DFT results

| Formula | Space group | Case | Theory | Remark | top zone-centre optical mode [cm-1] | experimental value |
|---|---|---|---|---|---|---|
| wurtzite aluminum antimonide | No. 186 | shear strain of +3% between the [1-100] and [0001] directions | DFT (PBEsol) | without LO-TO splitting | 319 | unstrained AlSb (F-43m): highest zone-centre phonon 319 cm⁻¹ (infrared reststrahlen reflectivity) |
| ordered Ge0.5Sn0.5O2 | No. 65 | - | DFT (PBEsol) | without LO-TO splitting | 773 | - |
| AlH2F | No. 123 | same cell size and shape as GaH2F | DFT (r2SCAN) | without LO-TO splitting | 1931 | - |
| ScPbSe2I | No. 119 | - | DFT (PBEsol) | without LO-TO splitting | 245 | - |
| HgZn2SeTe2 | No. 119 | - | PBEsol+D3(BJ) | without LO-TO splitting | 212 | - |
| Al2O3 (alumina) | No. 160 | -2.4% axial strain in the [0001] direction | rigid-ion Morse (force field) | without LO-TO splitting | 891 | unstrained Al2O3 (corundum, R-3c): highest zone-centre phonon 751 cm⁻¹ (ceramic, Raman backscattering) |
| InGaAlSb3 | No. 156 | (0001) biaxial strain, ε = +0.5% | PET-OMat-S (machine-learned potential) | without LO-TO splitting | 301 | - |
| NbSn2S6 | No. 164 | at a pressure of 6 GPa | rVV10 | without LO-TO splitting | 372 | - |
| Y2Al5GaN8 | No. 123 | same cell size and shape as Y2Sc5GaN8 | DFT (PBEsol) | without LO-TO splitting | 620 | - |
| rhombohedral germanium selenide | - | - | DFT (PBE) | without LO-TO splitting | 155 | GeSe (gamma, hexagonal layered, P63mc): highest zone-centre phonon 269 cm⁻¹ (Raman spectroscopy) |
| 4H-silicon carbide | No. 186 | (0001) biaxial strain, ε = +1% | DFT (PBE) | without LO-TO splitting | 885 | unstrained SiC (3C (zinc blende), F-43m): highest zone-centre phonon 797.5 cm⁻¹ (292 K, FTIR reflectance) |
| BiSbI6 | No. 146 | - | PET-MAD-S 1.6+D3(BJ) (machine-learned potential) | without LO-TO splitting | 154 | - |
| ordered Ge0.875Si0.125 | No. 156 | biaxially strained by +3% in the (0001) plane, cell otherwise fixed | GFN1-xTB (tight binding) | without LO-TO splitting | 282 | - |
| Hg4TeSe2S | No. 111 | - | Stillinger-Weber (force field) | without LO-TO splitting | 325 | - |
| cubic Laves phase lanthanum dialuminide | No. 227 | at a pressure of 4.5 GPa | DFT (PBEsol) | without LO-TO splitting | 362 | - |
| Si (silicon) | No. 12 | - | DFT (PBEsol) | without LO-TO splitting | 532 | Si (diamond, Fd-3m): highest zone-centre phonon 520.2 cm⁻¹ (single crystal, 298 K, Raman scattering) |
| LiTa2O5 | Cmcm | - | AM05 | without LO-TO splitting | 949 | - |
| Al2NP | No. 115 | - | PBE+D3(BJ) | without LO-TO splitting | 538 | - |
| SrPtSb | No. 187 | - | DFT (PBEsol) | without LO-TO splitting | 192 | - |
| WTeSe | - | 2D slab | Stillinger-Weber (force field) | without LO-TO splitting | 339 | - |
| Co5Ag6Al | No. 156 | - | PET-OMat-S (machine-learned potential) | without LO-TO splitting | 258 | - |
| ordered CdSe0.5S0.5 | No. 115 | +1% axial strain in the [100] direction | Stillinger-Weber (force field) | without LO-TO splitting | 367 | - |
| InBNAs | No. 187 | - | r²SCAN+D3(BJ) | without LO-TO splitting | 741 | - |
| rutile germanium dioxide | - | (110) biaxial strain, ε = +1.5% | rigid-ion Morse (force field) | without LO-TO splitting | 952 | unstrained GeO2 (rutile, P42/mnm): highest zone-centre phonon 870 cm⁻¹ (single crystal, nonpolarized backscattering Raman) |
| MoSTe | No. 160 | (0001) biaxial strain, ε = -1.6% | optB88-vdW | without LO-TO splitting | 402 | - |
| zinc-blende gallium nitride | No. 216 | - | DFT (r2SCAN) | without LO-TO splitting | 546 | highest zone-centre phonon 552 cm⁻¹ |
| ordered Hg0.5Zn0.5Te | No. 156 | ε = +1.5% along [0001], all other strain components zero | DFT (PBE) | without LO-TO splitting | 168 | - |
| Hf2GeSiO8 | No. 82 | - | DFT (PBE) | without LO-TO splitting | 827 | - |
| rock-salt lead sulfide | - | - | DFT (r2SCAN) | without LO-TO splitting | 47 | highest zone-centre phonon 65 cm⁻¹ (at 300 K) |
| tetragonal yttrium dicarbide | - | - | DFT (PBEsol) | without LO-TO splitting | 1639 | - |
| Y4HfZrO10 | No. 38 | - | SevenNet-0 (machine-learned potential) | without LO-TO splitting | 691 | - |
| thortveitite-type magnesium pyroarsenate | - | +0.8% axial strain in the [100] direction | DFT (PBEsol) | without LO-TO splitting | 967 | unstrained Mg2As2O7 (C2/m): highest zone-centre phonon 1006 cm⁻¹ (powder, highest infrared absorption maximum) |